Computed values

vdW-DF-cx run on orthorhombic MgCdSe2 (space group Amm2), +1% biaxial strain in the (100) plane finished: theoretical direct band gap = 1.475 eV
DD-r²SCANH run on B2AsP (space group P-4m2) finished: theoretical direct band gap = 1.556 eV
HSE06 hybrid DFT run on orthorhombic Ga2Al3PAs4 (space group Imm2), on the lattice of In2Al3PAs4 finished: theoretical direct band gap = 1.634 eV
HSE06 hybrid DFT run on hexagonal MgSnSSe (space group P63mc), on the lattice of CdSnSSe finished: theoretical direct band gap = 2.304 eV, median optical transition energy E_med = 5.075 eV
HSE06 hybrid DFT run on orthorhombic LaTaO4, +1.5% uniaxial strain along [100] finished: theoretical direct band gap = 4.820 eV
M06-SX run on Fr2NiH4 (space group I4/mmm) finished: theoretical direct band gap = 3.024 eV
GGA-PBEsol run on trigonal Ba3SrNb2O9 (space group P-3m1) finished: theoretical direct band gap = 3.092 eV
HSEsol run on cubic Ba2ZnSeO6 (space group Fm-3m), +2.4% uniaxial strain along [001], other dimensions held finished: theoretical direct band gap = 0.916 eV
r2SCAN meta-GGA run on rhombohedral Al7Bi3As2Sb2 (space group R3m) finished: theoretical direct band gap = 0.184 eV
sX-LDA run on rhombohedral Sc2SeTe2 (space group R-3m), +2.4% biaxial strain in the (0001) plane, other dimensions held finished: theoretical direct band gap = 1.592 eV
GGA-PBEsol run on tetragonal SnSi4 (space group I-4m2) (remark: doubtful: the gap is so narrow that the bands may be crossed or inverted) finished: theoretical direct band gap = 0.100 eV
GGA-PBEsol run on tetragonal TiGeO4 (space group I-4), +1.5% biaxial strain in the (001) plane, other dimensions held finished: theoretical direct band gap = 4.430 eV
HSE06 hybrid DFT run on rhombohedral MgBe2Zn2S5 (space group R3m) finished: theoretical direct band gap = 4.016 eV
WC run on orthorhombic BaAlCuS3 (space group Cmcm) finished: theoretical direct band gap = 0.712 eV
HSE06 hybrid DFT run on Al2SbP (space group I-42d), at 1 GPa finished: theoretical direct band gap = 1.353 eV, median optical transition energy E_med = 5.035 eV
GGA-PBEsol run on trigonal ZnS (space group P3m1), -2.4% biaxial strain in the (11-20) plane, other dimensions held finished: theoretical direct band gap = 2.273 eV; vs observed: unstrained ZnS (cubic, F-43m): band gap 3.8 eV (single crystal)
WC run on tetragonal Sr2Cu2ZnO2Se2 (space group I4/mmm) finished: theoretical direct band gap = 0.651 eV; vs observed: band gap 2.2 eV
LDA (VWN) run on α-CsPbI3 (space group Pm-3m) finished: theoretical direct band gap = 1.313 eV
HSE06+D3(BJ) run on triclinic LiHSe (space group P-1), on the lattice of InHSe finished: theoretical direct band gap = 2.511 eV
HSE06 hybrid DFT run on tetragonal Pb2CdS3 (space group I4/mmm), +1.5% biaxial strain in the (110) plane, other dimensions held finished: theoretical direct band gap = 1.622 eV, E_strain = 3.541 meV atom⁻¹, mean biaxial stress (tension positive) = 1.414 GPa
SOGGA11-X run on orthorhombic Cd2Hg2SeTe3 (space group Fmm2) finished: theoretical direct band gap = 2.091 eV
DFT-LDA run on Cd3HgS4 (space group Amm2), +1.5% biaxial strain in the (010) plane, other dimensions held finished: theoretical direct band gap = 0.754 eV
r²SCAN+rVV10 run on trigonal TiSn2Pt2S10 (space group P3m1), on the lattice of TiSn2Pt2Se10 finished: theoretical direct band gap = 0.391 eV
PBEsol+D3 run on trigonal PbCd2S3 (space group P3m1), on the lattice of PbCd2Se3 finished: theoretical direct band gap = 0.907 eV